crystal & space group & method & remark & result & experiment \\
\hline
hP12-WB$_2$ & - & r2SCAN+D3 & - & average volume per atom 9.0 A^3/atom & volume = 8.91 Å³/atom (diffraction) \\
bismuthinite (Bi$_2$S$_3$) & - & r2SCAN & - & average volume per atom 26.1 A^3/atom & volume = 25.35 Å³/atom (diffraction) \\
alpha-As & - & r2SCANh & it relaxed far from the starting structure & elastic stiffness coefficient c$_{33}$ 7.3 GPa; elastic stiffness coefficient c$_{44}$ 1.8 GPa; elastic stiffness coefficient c$_{66}$ 49.4 GPa & C33 = 59.1 GPa (α-As), C44 = 22.5 GPa (trigonal, single crystal, 298 K), C66 = 50 GPa (single crystal, ultrasonic pulse echo) \\
NaCl-type YS & - & r2SCAN & - & elastic stiffness coefficient c$_{44}$ 26.4 GPa; elastic stiffness coefficient c$_{66}$ 26.4 GPa & C44 = 30 GPa \\
Na$_2$ZnGe$_2$S$_6$ & Cc & HSE06+D3 & - & computed band gap 3.47 eV & band gap = 3.25 eV \\
LiAlSi2O6 & C2/c & PBEsol & - & computed band gap 5.47 eV & - \\
CrP4 & C2/c & MS2 & - & local spin moment on Cr 1.36 μB & - \\
alpha-YAl$_3$ & - & LDA & - & formation energy -0.47 eV atom⁻¹ & formation enthalpy = -186 kJ/mol, or -0.481 eV per atom (give or take 0.019, at 298 K, by high-temperature Calvet calorimetry) \\
wurtzite BeO & P63mc & r2SCAN & - & elastic stiffness coefficient c$_{33}$ 502 GPa; elastic stiffness coefficient c$_{44}$ 149 GPa; elastic stiffness coefficient c$_{66}$ 168 GPa & C33 = 494 GPa (bromellite), C44 = 147.7 GPa (wurtzite, single crystal, 298 K, adiabatic), C66 = 167 GPa (hexagonal) \\
ZrS3 & P21/m & rev-vdW-DF2 & - & cell parameter a 5.133 Å; b-axis length 3.626 Å; lattice parameter c 8.993 Å; angle between the a and c axes 97.14 degrees & a = 5.12, b = 3.62, c = 8.98 Å (powder X-ray diffraction, on the paper's own axes) \\
wadeite-type K$_2$Si$_4$O$_9$ & - & revPBE+D3 & - & formation energy -2.62 eV atom⁻¹ & K2Si4O9 (phase not stated): formation enthalpy = -1035 kcal/mol (298 K, crystalline, from the elements) \\
manganese oxide Mn$_3$O$_4$ & I4$_1$/amd & revTPSS & - & cell parameter a 5.744 Å; lattice parameter c 9.402 Å & a = 5.75, c = 9.42 Å (tetragonal) \\
Ruddlesden-Popper Sr$_2$TiO$_4$ & - & PET-OMat (a learned potential that was trained on PBE), at its own relaxed structure and not DFT's & - & average volume per atom 13.9 A^3/atom & volume = 13.58 Å³/atom (diffraction) \\
rock-salt CoO & Fm-3m & optB88-vdW & the same as without the splitting, since it is a metal in optB88-vdW & NAC-corrected ω$_{max}$ at Γ 372 cm^-1 & zone-centre LO phonon = 520 cm⁻¹ (rock-salt, neutron scattering) \\
Ba$_2$V$_2$Te$_2$O$_{11}$ & P2$_1$/m & r2SCAN+D3 & - & formation energy -2.36 eV atom⁻¹ & - \\
rock-salt HfC & - & vdW-DF2 & - & bulk modulus B$_0$ 217 GPa & bulk modulus = 242 GPa (B1 NaCl, 298 K) \\